First-principles data

Task: estimate the PBEsol+D3(BJ) result for ordered Na$_{0.5}$Li$_{0.5}$CuO (#71) (remark: doubtful: it includes the strain energy of another functional's geometry).
Answer: energy of formation -1.00 eV/atom

Q: What does DFT-PBEsol give for Li2SbPO6 (R-3)?
A: The lowest optical phonon at the zone centre (negative if imaginary) is 160.9 cm⁻¹.

Q: What does MACE-MPA-0 (machine-learned potential) give for LaGa2 (P6/mmm)?
A: The elastic constant C44 is 50.58 GPa, the Poisson's ratio (Hill average) is 0.190, the longitudinal speed of sound in a polycrystal is 4.484 km/s, the transverse speed of sound in a polycrystal is 2.775 km/s and the elastic Debye temperature is 315.0 K.

Q: What does optB88-vdW give for MoWS4 (P-6m2) (-1% biaxial strain in the (0001) plane)?
A: The volume is 18.2 Å³/atom.

Task: estimate the DFT (r2SCAN) result for Mg$_2$NiNb$_2$O$_8$ (#15).
Answer: calculated gap between filled and empty bands at the mesh's k-points, which can be wider than the band gap (0 if under 0.1 eV) 2.61 eV

Q: What does DFT (r2SCAN) give for TiNbC2 (P4/mmm)?
A: The density of states within about 0.2 eV of the Fermi level is 0.307 states/eV per atom and the mean Fermi velocity is 6.615 10⁵ m/s.

Q: What does DFT-PBEsol give for Ga$_2$AlAs$_3$ (#9)?
A: The density is 4.706 g/cm³, the mean distance to the nearest neighbour is 2.461 Å, the lattice constant a is 6.967 Å, the lattice constant b is 12.07 Å, the lattice constant c is 6.967 Å and the β of the conventional cell is 109.5 °.

Task: estimate the HSE06@PBE result for MgCd2HgSe4 (Pmm2) (-3% uniaxial strain along [010]).
Answer: calculated band gap 1.21 eV

Q: What does DFT-PBEsol give for AgO (P42/mmc) (+1.5% biaxial strain in the (001) plane, other dimensions held)?
A: The mean distance to the nearest neighbour is 2.135 Å, the shortest distance from Ag to its first shell of neighbours is 2.135 Å and the longest distance from Ag to its first shell of neighbours is 2.135 Å.

Task: estimate the DFT-PBE result for a 2D slab of GeSe (biaxial in-plane strain ε = -0.5%).
Answer: energy relative to the unstrained cell 0.564 meV/atom and mean in-plane stress, positive in tension -0.215 N/m

Experiment gives MoP2 (orthorhombic Cmc21) a band gap of 0 eV (metallic, no gap).
Q: What does DFT (r2SCAN) give for MoP$_2$ (#12)?
A: The calculated band gap is 0.00 eV.

Q: What does DFT-PBE give for ordered PbS$_{0.4}$Se$_{0.4}$Te$_{0.2}$ (#107) (I4mm ordering, 40% unlike pairs)?
A: The volume is 30.9 Å³/atom.

Task: estimate the DFT-PBE result for InGa$_2$As$_3$ (#20).
Answer: volume 25.7 Å³/atom

Q: What does r2SCAN+D3(BJ) give for K$_2$CaH$_2$Br$_2$ (#123)?
A: The calculated band gap is 4.01 eV.

In the lab, Ta2N (P-31m) shows a = 5.285, c = 4.919 Å. In the lab, Ta2N (hexagonal, P63/mmc) shows a density of 15600 kg/m³.
Q: What does DFT-PBEsol give for Ta$_2$N (#162)?
A: The density is 15.90 g/cm³, the mean distance to the nearest neighbour is 2.137 Å, the lattice constant a is 5.260 Å, the lattice constant c is 4.916 Å and the mean distance from the Ta site to its 3 nearest neighbours is 2.144 Å.

Task: estimate the DFT-PBE result for Hf2Ti3N5 (Immm) (+3% biaxial strain in the (010) plane).
Answer: density of states within about 0.2 eV of the Fermi level 0.387 states/eV per atom

Q: What does PET-OMat-S (machine-learned potential) give for InBPAs (#156)?
A: The volume is 19.8 Å³/atom.

Q: What does DFT-PBE give for CoNi$_3$Si$_8$ (#65)?
A: The lattice constant a is 7.648 Å, the lattice constant b is 10.79 Å, the lattice constant c is 3.831 Å, the density is 4.828 g/cm³ and the mean distance to the nearest neighbour is 2.324 Å.

Task: estimate the DFT (LDA) result for a 2D slab of CrMoO$_6$.
Answer: density of states within about 0.2 eV of the Fermi level 0.132 states/eV per atom

Q: What does PET-MAD-S 1.6 (machine-learned potential) give for RbInTe2 (I4/mcm) (remark: without LO-TO splitting)?
A: The top optical phonon is 185 cm-1.

Q: What does DFT (r2SCAN) give for TaNbO$_5$ (#12) (-3.6% [010] uniaxial strain)?
A: The hole mass (harmonic mean over directions) is 1.755 m_e and the uniaxial stress, positive in tension is -11.56 GPa.

Q: What does DFT (r2SCAN) give for ordered W$_{0.5}$Mo$_{0.5}$Se$_{0.25}$Te$_{1.75}$ (#6) (+2% equibiaxial strain in (001), other strain components zero)?
A: The calculated band gap is 0.00 eV.

Task: estimate the DFT-PBEsol result for ScLuY$_2$O$_6$ (#121).
Answer: calculated smallest direct gap 1.671 eV

Q: What does DFT (r2SCAN) give for NbWMoSi6 (Imm2) (at 2 GPa)?
A: The longest distance from Nb to its first shell of neighbours is 2.657 Å and the change in volume is -0.939 %.

Q: What does PET-OMAD-S+D3(BJ) (machine-learned potential) give for ordered NbAs$_{0.5}$P$_{0.5}$ (#7) (6 GPa)?
A: The volume is 15.3 Å³/atom.

Q: What does DFT (LDA) give for GaBP$_2$ (#187)?
A: The lowest optical phonon at the zone centre (negative if imaginary) is -220.3 cm⁻¹.

Task: estimate the DFT-PBEsol result for a 2D slab of AlNbAs$_2$Br$_2$ (biaxial in-plane strain ε = +0.8%).
Answer: energy relative to the unstrained cell 0.478 meV/atom and mean in-plane stress, positive in tension 0.352 N/m

Q: What does DFT-PBE give for Hg$_4$As$_2$S (#123)?
A: The volume is 25.7 Å³/atom.

Q: What does hybrid DFT (HSE06) give for ordered Hf$_{0.5}$Ti$_{0.5}$SiO$_4$ (#119)?
A: The calculated smallest direct gap is 4.273 eV.

Task: estimate the DFT (LDA) result for K2NaAlF6 (Fm-3m).
Answer: calculated smallest direct gap 7.397 eV

Task: estimate the DFT-PBE result for antifluorite K$_2$ReBr$_6$ (remark: not the ground state).
Answer: Poisson's ratio (Hill average) 0.295, longitudinal speed of sound in a polycrystal 2.074 km/s, transverse speed of sound in a polycrystal 1.117 km/s and elastic Debye temperature 115.2 K

Q: What does DFT-PBE give for Mn$_3$SeTe$_2$ (#44) (remark: doubtful: it includes the strain energy of another functional's geometry)?
A: The energy of formation is -0.35 eV/atom.